Computed values

According to PBEsol, hexagonal Zr<sub>3</sub>O [P6<sub>3</sub>22, hexagonal] (at 5 gigapascals) has a volume of 17 Å³ per atom. As measured, Zr3O (R-3c) at ambient pressure has a volume of 17.83 Å³/atom (diffraction).